{"compound": "chalcopyrite CdSnAs2", "space_group": "I-42d", "system": "+1.5% biaxial strain in the (110) plane", "method": "WC", "reflectance R at λ = 589 nm [%]": 37.77, "index of refraction at 589 nm": 3.296, "extinction coefficient k at 589 nm": 1.652, "index of refraction at 193 nm": 1.009, "extinction coefficient k at 193 nm": 2.271, "experiment": "unstrained CdSnAs2 (I-42d): refractive index 3.7 (experimental value quoted from a compilation)"}
{"compound": "FeGaY", "space_group": "P4/nmm, #129", "system": "-1% biaxial strain in the (110) plane", "method": "r2SCAN meta-GGA", "reflectance R at λ = 589 nm [%]": 49.42, "index of refraction at 589 nm": 2.633, "extinction coefficient k at 589 nm": 2.761, "index of refraction at 193 nm": 1.568, "extinction coefficient k at 193 nm": 1.924}